Calculated properties

YGaTe2 in R-3m, No. 166 was studied in HSE06, where its theoretical E_gap equals 0.19 eV.
LiYCl2 in P6_3/mmc, No. 194 was studied in HSE06, where its theoretical E_gap equals 0.51 eV.
Within HSE06, SnAs2O6 in P-31m, No. 162 is found to have a theoretical E_gap of 3.04 eV.
Within vdW-DF-cx, rhombohedral perovskite CsGeI3 is found to have a theoretical E_gap of 0.63 eV. In the lab, it shows a band gap of 1.51 eV (20 K, band-edge photoluminescence peak).
TlAlF4 in I4/mcm, No. 140 was studied in HSE06, where its theoretical E_gap equals 5.46 eV.
Cs2SiAsP in P-1, No. 2 was studied in DD-r²SCANH with spin-orbit coupling, where its theoretical E_gap equals 2.43 eV.
Within HSE06, Mg2SiO4 in Cmc2_1, No. 36 is found to have a theoretical E_gap of 6.79 eV. In experiments on Mg2SiO4 (forsterite, Pnma), the band gap is 8.4 eV (single crystal).
BiMg2InO6 in R3, No. 146 was studied in HSE06, where its theoretical E_gap equals 2.77 eV.
SrCaH2F2 in P2_1/m, No. 11 was studied in HSE06, where its theoretical E_gap equals 5.56 eV.
Within HSE06, CsLa5Te8 in C2/m, No. 12 is found to have a theoretical E_gap of 1.87 eV.
Within an optimally tuned hybrid with spin-orbit coupling, HgTe2O5 in P2_1, No. 4 is found to have a theoretical E_gap of 3.64 eV.
Within HSE06, CaYAlO4 in I4mm, No. 107 is found to have a theoretical E_gap of 5.14 eV.
Within HSE06, AcCd3N3 in P6_3/mmc, No. 194 is found to have a theoretical E_gap of 0.14 eV.
Within HSE06, Cs2TiOF4 in P4mm, No. 99 is found to have a theoretical E_gap of 6.07 eV.
Within r²SCAN, RbIrS2 in R-3m, No. 166 is found to have a theoretical E_gap of 1.49 eV.
chalcopyrite CuInTe2 was studied in HSE06, where its theoretical E_gap equals 0.97 eV. As measured, CuInTe2 (I-42d) has a band gap of 0.94 eV (chalcopyrite, single crystal, 1.1e+17 carriers per cm³, 300 K, p-type, as-grown with slight In excess, optical absorption).
Within HSE06, CsClF2 in P4/mmm, No. 123 is found to have a theoretical E_gap of 4.91 eV.
Within HSE06, Pb2Bi2O5 in C2/m, No. 12 is found to have a theoretical E_gap of 2.61 eV.
Mg4HfAl3B4 in P3m1, No. 156 was studied in r²SCAN, where its theoretical E_gap equals 0.00 eV.
Within HSE06, K2NbO3(OH) in Fdd2, No. 43 is found to have a theoretical E_gap of 3.31 eV.
SrHg2GeF6 in Fm-3m, No. 225 was studied in HSE06, where its theoretical E_gap equals 3.85 eV.
P8S3 in R3, No. 146 was studied in r²SCAN+rVV10, where its theoretical E_gap equals 2.04 eV.
LiScO2 in I41/amd was studied in DD-r²SCANH, where its theoretical E_gap equals 6.95 eV.
Tl4BaI6 in C2/m, No. 12 was studied in r²SCAN+rVV10, where its theoretical E_gap equals 2.89 eV.